DFT results

O substituting for N (ON) (site 1 of 4) in trigonal GaAl₄BN₆ in P3 (substituted fraction x = 1/18) was studied in rSCAN, where its calculated widest gap near the Fermi level equals 3.443 eV and its calculated gap between filled and empty levels equals 0.603 eV. Co substituting for Ga (CoGa) (4-fold site) in orthorhombic Ca₂Ga₂O₅ in Ima2 (x_Co = 12.5%) was studied in GW (G₀W₀@r2SCAN), where its calculated widest gap near the Fermi level equals 2.093 eV and its calculated gap between filled and empty levels equals 2.093 eV. Within r²SCAN, a neutral Li vacancy (VLi) in tetragonal RbLiCdS₂ in I4̄m2 (25-site supercell) is found to have a calculated widest gap near the Fermi level of 2.571 eV and a calculated gap between filled and empty levels of 0.000 eV. Within HSE, tetragonal SiS₂ in I4̄2d is found to have a calculated widest gap near the Fermi level of 4.246 eV and a calculated gap between filled and empty levels of 4.246 eV. Within HSE, In substituting for Y (InY) in monoclinic YCuSe₂ in P2₁/c (substituted fraction x = 1/8) is found to have a calculated widest gap near the Fermi level of 1.256 eV and a calculated gap between filled and empty levels of 1.256 eV. 2H-BaNiO₃ was studied in WC, where its calculated widest gap near the Fermi level equals 1.088 eV and its calculated gap between filled and empty levels equals 1.088 eV. Within optB88-vdW, Te substituting for As (TeAs) in tetragonal Ca₄AsS₂Cl in I4/mmm (substituted fraction x = 1/4) is found to have a calculated widest gap near the Fermi level of 1.324 eV and a calculated gap between filled and empty levels of 0.000 eV. Within r²SCAN, Mn substituting for Be in zinc-blende BeS in F-43m (1 in 27) is found to have a calculated widest gap near the Fermi level of 2.592 eV and a calculated gap between filled and empty levels of 2.592 eV. In the lab, undoped BeS (F-43m) shows a band gap of 5.5 eV. Cu substituting for Zn (site 1 of 3) in Mg2Zn5O7 in Imm2 (1 in 10) was studied in WC (remark: doubtful), where its calculated widest gap near the Fermi level equals 0.386 eV. Within HSE, O substituting for N (ON) in orthorhombic MgHN in Ama2 (substituted fraction x = 1/16) is found to have a calculated widest gap near the Fermi level of 3.392 eV and a calculated gap between filled and empty levels of 0.000 eV. Sn substituting for Zr (SnZr) in c-Zr₃N₄ (substituted fraction x = 1/12) was studied in r2SCAN+rVV10+SOC, where its calculated widest gap near the Fermi level equals 1.266 eV and its calculated gap between filled and empty levels equals 1.266 eV. When undoped Zr3N4 (cubic Th3P4 type, I-43d) is measured, the band gap is 1.6 eV (direct; spectroscopy combined with theory, soft X-ray spectroscopy). cubic HfTi₃Ni₄Si₄ in P4̄3m was studied in GGA-PBEsol, where its calculated widest gap near the Fermi level equals 0.742 eV and its calculated gap between filled and empty levels equals 0.742 eV. Within HSE, Sr substituting for Ca (8-fold site) in Ca3C3Cl2 in Cmcm (1 in 12) is found to have a calculated widest gap near the Fermi level of 2.021 eV and a calculated gap between filled and empty levels of 2.021 eV. Within r2SCAN+D3(BJ)-ATM, Bi substituting for Te (BiTe) in chalcopyrite AgAlTe₂ (substituted fraction x = 1/16) is found to have a calculated widest gap near the Fermi level of 0.998 eV and a calculated gap between filled and empty levels of 0.324 eV. In the lab, undoped AgAlTe2 (I-42d) shows a band gap of 2.35 eV. Within DSH, Sb substituting for Se (SbSe) in trigonal MgCd₅S₅Se in P3m1 (substituted fraction x = 1/4) (remark: doubtful: the k-mesh, or the interpolation on it, may be too coarse) is found to have a calculated widest gap near the Fermi level of 0.745 eV, a net spin moment of the cell of 0.000 μB and a largest spin moment on one atom of 0.000 μB. Within r2SCAN0, hexagonal Bi₂Ge₃O₉ in P6₃/m is found to have a calculated widest gap near the Fermi level of 5.720 eV and a calculated gap between filled and empty levels of 5.720 eV.